ZrCo2Ni4, (101) film, about 11 Å thick (on the ordered crystal's own axes), with Pt for the outermost Ni; DFT (PBEsol); net magnetic moment: 0.53 μB per atom
Pu2O2S in P-3m1, (10-11) surface, 8.8 Å film; TASK; net magnetic moment: 2.00 μB per atom
Br$_{6}$DyLiRb$_{2}$ in P4/mmm; DFT (PBEsol); net magnetic moment: 0.50 μB per atom
CoGaGe(100) in P4/nmm, thickness t = 3.9 Å; DFT (PBEsol) (remark: doubtful); net magnetic moment: 0.00 μB per atom
L12 CrPt$_{3}$; r2SCAN-L; net magnetic moment: 0.70 μB per atom [expt.: saturation moment per atom 0.63 μB (spontaneous magnetization)]
CoMgSc$_{2}$(110) in P4/mmm, thickness t = 4.4 Å; WC; net magnetic moment: 0.00 μB per atom
CrMnNb$_{2}$(110) in Fm$\bar{3}$m, thickness t = 10.8 Å; PBEsol+SOC; net magnetic moment: 0.37 μB per atom
CoNi$_{3}$Pd(010) in Cm, thickness t = 3.8 Å; DFT (r2SCAN); net magnetic moment: 1.00 μB per atom
PdSnSe2, (11-20) film, about 8 Å thick (on the ordered crystal's own axes), with Fe for the outermost Sn; hybrid DFT (HSE06); net magnetic moment: 0.33 μB per atom
CoFe$_{4}$(010) in Fmmm, thickness t = 5.9 Å; hybrid DFT (HSE06); net magnetic moment: 2.70 μB per atom
RhSiTi, (100) film, thickness of about 12 Å, with substitution of the outermost Ti by Nb; hybrid DFT (HSE06); net magnetic moment: 0.07 μB per atom
PrTlTe2(11-20) surface in R-3m, 4.5 Å film; r2SCAN+SOC; net magnetic moment: 0.50 μB per atom
BaCoO$_{8}$V$_{2}$(10$\bar{1}$0) in P$\bar{3}$, thickness t = 8.9 Å; DFT (PBEsol); net magnetic moment: 0.08 μB per atom
PtCu4, (001) film, about 7 Å thick, with Fe for the outermost Cu; DFT (PBEsol); net magnetic moment: 1.27 μB per atom
Co$_{3}$CuNb$_{2}$(010) in Ama2, thickness t = 4.1 Å; hybrid DFT (HSE06); net magnetic moment: 0.77 μB per atom
Co2NiAl in I-4m2, (100) surface, 7.3 Å film; hybrid DFT (HSE06); net magnetic moment: 0.97 μB per atom
Au$_{2}$Tm(001) in I4/mmm, thickness t = 9.0 Å; DFT (PBEsol); net magnetic moment: 0.44 μB per atom
O$_{8}$Ti$_{3}$V in Immm; GAM; net magnetic moment: 0.08 μB per atom
Hg$_{2}$U(11$\bar{2}$0) in P6/mmm, thickness t = 12.7 Å; DFT (r2SCAN); net magnetic moment: 1.12 μB per atom
MnPd$_{8}$(110) in I4/mmm, thickness t = 11.6 Å; DFT (r2SCAN); net magnetic moment: 0.73 μB per atom
H$_{6}$MnNaRb$_{2}$(11$\bar{2}$0) in P$\bar{3}$m1, thickness t = 11.9 Å; hybrid DFT (HSE06); net magnetic moment: 0.20 μB per atom
IrNi$_{3}$Pt$_{3}$(10$\bar{1}$1) in R$\bar{3}$, thickness t = 11.0 Å; HISS; net magnetic moment: 0.84 μB per atom
BaNi$_{3}$(11$\bar{2}$0) in R$\bar{3}$m, thickness t = 6.1 Å; PBEsol+SOC; net magnetic moment: 0.31 μB per atom
TiVO4 in I41md; hybrid DFT (HSE06); net magnetic moment: 0.17 μB per atom